First-principles data

When Al₈Mg₃Sr (space group P3m1) is calculated with r2SCAN, the perceptual lightness L* is 90, the CIELAB a* is 1, the b* is -1 and the colour coordinate C* (CIELAB) is 1.

When C₂CdMnO₆ (space group R3̄) is calculated with r2SCAN+U, the shear modulus G is 41.5 GPa, the Young modulus is 110 GPa, the negative ratio of transverse to axial strain is 0.33, the density ρ is 4.38 g/cc, the bulk modulus (K) is 103 GPa and the elastic anisotropy index Aᵁ is 0.99.

We ran r2SCAN+rVV10 on CsMo₃Se₃ (space group P6₃/m) and found that its Im ε_inter at ħω = 3 eV is 13 and its Im ε_inter at ħω = 5 eV is 9.5.

We ran r2SCAN+rVV10 on AgBa₂Bi₄Rh₃ (space group P4̄m2) and found that its 400–700 nm absorption cross section per volume of a sphere in water in the small-particle limit is 24 μm²/μm³ and its 700–1350 nm absorption cross section per volume of a sphere in water in the small-particle limit is 7.9 μm²/μm³.

We ran r2SCAN on henmilite B₂Ca₂CuH₁₂O₁₂ (space group P1̄) and found that its volume per atom is 8 Å^3/atom. In the lab, it shows a volume of 8.40 Å³/atom (298 K, diffraction).

When Mn₂P₃ (space group C2/m) is calculated with r2SCAN, the formation enthalpy is -0.4 eV per atom.

We ran r2SCAN on Cl₃Cu₃H₆O₆Y (space group P3̄m1) and found that its total magnetic moment per atom is 0.0 μB/atom.

We ran r2SCAN on SbTiZn (space group P4/nmm) and found that its bulk modulus B is 88 GPa.

When In₇La₂Mg₁₂ (space group P3̄) is calculated with r2SCAN, the resistivity–mean free path product along the worst axis is 37.5 ×10⁻¹⁶ Ω m².

We ran r2SCAN on Ti2VCo3 (space group P-3m1) and found that its mean atoms-in-molecules (AIM) basin volume for Ti is 9.6 Å3, its mean atoms-in-molecules (AIM) basin volume for V is 11.0 Å3 and its mean atoms-in-molecules (AIM) basin volume for Co is 15.7 Å3.

We ran r2SCAN on Ca₂Ni₆YZn₉ (space group P6/mmm) and found that its resistivity–mean free path product along the worst axis is 19.5 ×10⁻¹⁶ Ω m².

When RuZnZr₂ (space group P4/mmm) is calculated with r2SCAN, the abs(C_Q) for Ru is 17.5 MHz, the highest-frequency Ru NQR line is 5.24 MHz, the main component V_zz of the EFG tensor at Zn is 2.25 ×10²¹ V/m², the zinc electric field gradient (EFG) asymmetry parameter is 0.00, the abs(C_Q) for Zn is 6.64 MHz and the highest-frequency Zn NQR line is 1.99 MHz.

When Ba₂Mg₁₂Si₇ (space group P6̄) is calculated with r2SCAN, the mean atoms-in-molecules (AIM) basin volume for Ba is 27.6 Å3, the mean atoms-in-molecules (AIM) basin volume for Mg is 7.2 Å3 and the mean atoms-in-molecules (AIM) basin volume for Si is 45.5 Å3.

When Sr3Au4Ga2 (space group C2/m) is calculated with r2SCAN, the average partial charge on strontium by Bader partitioning is 1.42 e, the average partial charge on gold by Bader partitioning is -1.12 e and the average partial charge on gallium by Bader partitioning is 0.11 e.

We ran r2SCAN+rVV10 on Cd₃In₂Te₆ (space group C2) and found that its energy above the convex hull is 8 meV/atom, its crystal binding energy relative to isolated atoms is 2.69 eV per atom, its density ρ is 5.76 g/cc and its formation energy with SOC is -0.475 eV per atom.

We ran r2SCAN on AgCsO₂ (space group Cmcm) and found that its m*_DOS (electrons) is 7.8 m_0, its effective density of states for electrons at T = 300 K is 5.5e+20 per cm³, its CB1–CB2 separation is 0.00 eV, its effective mass of a hole (m*_h) is 2.9 m_0, its m_h* (DOS) is 7.2 m_0 and its valence-band effective DOS at 300 K is 4.8e+20 per cm³.